{"formula": "β-V2O5", "sg": "P21/m", "xc": "r²SCAN+rVV10", "bulk modulus [GPa]": 65, "measured": "V2O5 (Pmmn): bulk modulus 50 GPa"}
{"formula": "NiMnF8", "sg": "C2/m", "xc": "r²SCAN+U", "remark": "the magnetic order is undecided", "magnetic moment [μB per atom]": 0.00}
{"formula": "MnVO4", "sg": "Cmmm", "xc": "r²SCAN+U", "density [g/cm³]": 4.91, "energy above competing phases [meV/atom]": 41, "states at Fermi level [per eV per atom]": 0.08}
{"formula": "NdThRu3Si3", "sg": "P4/nmm", "xc": "DFT (r2SCAN)", "shear modulus [GPa]": 66.7, "Young's modulus [GPa]": 169}
{"formula": "Al2O2BrCl", "sg": "Pmm2", "xc": "r²SCAN+rVV10", "density [g/cm³]": 3.58, "energy above competing phases [meV/atom]": 33, "cohesive energy [eV/atom]": 5.19}
{"formula": "Ba2FeSbO6", "sg": "P3m1", "xc": "DFT (r2SCAN)", "remark": "the magnetic order is undecided", "largest atomic moment [μB]": 3.92, "magnetisation [T]": 0.14, "lead of parallel spins over the best other order [meV per magnetic atom]": -186}
{"formula": "CaBeAsH", "sg": "P3m1", "xc": "DFT (PBE)", "formation energy [eV per atom]": -0.72}
{"formula": "ordered PtGe0.5Si0.5Te", "sg": "P-1", "xc": "r²SCAN+rVV10", "formation energy [eV per atom]": -0.53}
{"formula": "KSnF5", "sg": "P4/mmm", "xc": "r²SCAN+rVV10", "volume [Å³ per atom]": 17.8}
{"formula": "scheelite-type AgTcO4", "xc": "DFT (PBE)", "volume [Å³ per atom]": 14.6, "measured": "volume 13.84 Å³/atom (100 K, diffraction)"}
{"formula": "Sc3Cr2Si3", "sg": "Cmcm", "case": "double counting: fixed, kelvin: 600", "xc": "PBEsol+DMFT at 600 K with a fixed double counting, paramagnetic", "paramagnet's gap by DMFT [eV]": 0.0, "paramagnet's largest lasting local moment along one axis by DMFT [μB]": 2.6, "largest instantaneous local moment along one axis by DMFT [μB]": 3.14}
{"formula": "Cd2O(OH)2", "sg": "P-3m1", "xc": "r²SCAN+D3", "density [g/cm³]": 5.98, "energy above competing phases [meV/atom]": 32}
{"formula": "Hg11Ga4P4Cl16", "sg": "C2/m", "xc": "hybrid DFT (HSE06)", "calculated least direct gap [eV]": 3.04}
{"formula": "Sr3LaCo3O9", "sg": "P-6m2", "xc": "r²SCAN+U", "magnetic moment [μB per atom]": 0.00}
{"formula": "Na2CoCl4", "sg": "Pnma", "xc": "r²SCAN+U+rVV10", "spin polarisation of a current along its best direction [%]": 0.0, "largest altermagnetic splitting [eV]": 0.00, "mean altermagnetic splitting [eV]": 0.000, "lead of the best altermagnetic order over the best other [meV per magnetic atom]": -0.5}
{"formula": "Li7Y3Ag2P6", "sg": "P31m", "xc": "DFT (r2SCAN)", "electronic permittivity by r2SCAN": 11.63}
{"formula": "ScIr3", "sg": "P4/mmm", "xc": "DFT (r2SCAN)", "formation energy [eV per atom]": -0.60}
{"formula": "Al(CO3)F", "sg": "P-62c", "xc": "DFT (r2SCAN)", "volume [Å³ per atom]": 12.3}
{"formula": "CuHg2GaTe4", "sg": "I-42m", "xc": "r²SCAN+rVV10", "shear modulus [GPa]": 18, "Young's modulus [GPa]": 49}
{"formula": "TaB2C", "sg": "Pmma", "xc": "DFT (r2SCAN)", "density [g/cm³]": 9.86, "energy above competing phases [meV/atom]": 496, "cohesive energy [eV/atom]": 7.01, "states at Fermi level [per eV per atom]": 0.30}
{"formula": "GdNi5H3", "sg": "P31m", "xc": "DFT (r2SCAN)", "volume [Å³ per atom]": 10.0}
{"formula": "hexagonal WO3", "sg": "P6/mmm", "xc": "DFT (r2SCAN)", "volume [Å³ per atom]": 14.9, "measured": "volume 14.99 Å³/atom (diffraction)"}
{"formula": "Rb2CrCl4", "sg": "Cmce", "xc": "r²SCAN+U", "density [g/cm³]": 2.92, "energy above competing phases [meV/atom]": -21, "measured": "Rb2CrCl4 (phase not stated): density 2.91 g/cm³"}
{"formula": "MgNi2Co2O5", "sg": "R-3m", "xc": "r²SCAN+U", "density [g/cm³]": 6.01, "energy above competing phases [meV/atom]": 8}